Simulation summary

alpha-zinc phosphide was studied in DFT-PBEsol, where its volume equals 17.9 Å³ per atom. Measurements on Zn3P2 (P42/nmc) find a volume of 18.59 Å³/atom (diffraction).
Within r2SCAN+D4, cubic rubidium manganese fluoride is found to have a volume of 15.1 Å³ per atom.